{"compound": "Ti5Te4", "space_group": "I4/m", "method": "DFT (r2SCAN)", "atomic volume [Å^3/atom]": 21.7, "experiment": "volume 21.65 Å³/atom (diffraction)"}
{"compound": "ordered Zn0.4Cd0.6S0.6Se0.4", "space_group": "Imm2", "method": "DFT (r2SCAN)", "calculated bandgap [eV]": 1.42}